Computed values

Formula	Space group	Case	Method	Remark	Result	experiment
Mg2Cd4S5Se	Cm, no. 8	Mn-on-Cd substitution (MnCd) (site 2 of 4), 1/12 substitution	LDA	doubtful: it includes the strain energy of another functional's geometry	substitutional energy 0.35 eV	-
Nb2TiC3	C2/m, no. 12	(010) surface plane, 9.3 Å thick layer	HSE06	-	calculated band gap 0.00 eV	-
SnSi3C2Ge2	Fmm2, no. 42	(110) surface plane, 7.4 Å thick layer	r2SCAN	-	electronic DOS in a window of about ±0.2 eV centered on the Fermi energy 0.191 states/eV per atom	-
Ti2TaNb3	P-1, no. 2	-	SOGGA	-	electronic DOS in a window of about ±0.4 eV centered on the Fermi energy 1.485 states/eV per atom	-
RhAl6Ge2	P-62m, no. 189	(10-10) surface plane, 5.8 Å thick layer	r2SCAN	-	workfunction 4.08 eV	-
Mg3Zn2In	P4/mmm, no. 123	-	r2SCAN+SOC	doubtful: it includes the strain energy of another functional's geometry	E_f -0.08 eV/atom	-
La2Rh4ZnGe3	P-4m2	-	r2SCAN	-	electronic DOS in a window of about ±0.4 eV centered on the Fermi energy 0.580 states/eV per atom	-
YbOs2	P63/mmc	Lu substituting for Yb, 1 in 12	TM	doubtful: the cell isn't fully relaxed	electronic DOS in a window of about ±0.4 eV centered on the Fermi energy 0.943 states/eV per atom	-
Sr3In2P4	Pnnm, no. 58	-	HSE06	-	a-axis lattice constant 6.941 Å; unit-cell parameter b 16.30 Å; lattice parameter c 4.294 Å; density 4.214 g/cm^3; average distance from each atom to its closest neighbor 2.745 Å; shortest interatomic contact 2.577 Å	a = 6.828 Å (crystal structure determination, on the paper's own axes), density 4.28 g/cm³ (orthorhombic, X-ray density)
La4Ni3Sb8	Fmm2, no. 42	neutral Ni vacancy defect (VNi) (site 1 of 2), 30-atom host supercell	r2SCAN	-	average outward movement of the atoms coordinating the defect site -0.021 Å; displacement d_max of the most displaced host atom 0.059 Å	-
MgPb2SnSe4	P-1, no. 2	neutral Pb vacancy defect (VPb), 32-atom supercell, referenced to the pure elements	PBEsol	-	energy of formation 1.37 eV	-
Na3AlAs2	Ibam	P substituting for As, 1 in 16	LDA	doubtful: it includes the strain energy of another functional's geometry	substitutional energy 0.04 eV	-
La2IrPd	P4/mmm, no. 123	-	HSEsol	-	calculated band gap 0.00 eV	-
AgRh3Ni4Pt	Cm, no. 8	-	PBEsol	-	electronic DOS in a window of about ±0.4 eV centered on the Fermi energy 1.530 states/eV per atom; spin polarization around the Fermi energy -22.83 %; largest on-site spin moment 0.721 μ_B; excess enthalpy over a mechanical mixture of Fmm2 AgRh3Pt5 and Fmm2 AgRh3Ni5 -9.845 meV per atom	-
HfSnS4	-	P-on-S substitution (PS) (next to 1 Hf and 2 Sn) in a sheet, dopant: P, 6.25%	HSE06	-	calculated max. energy gap near E_F 1.468 eV; calculated HOMO-LUMO energy gap ΔE_HL 1.468 eV; net μ_spin per cell 1 μ_B; largest on-site spin moment 0.507 μ_B	-
Mo3VTe8	Pmm2	-	HSE06	doubtful	largest on-site spin moment 1.766 μ_B	-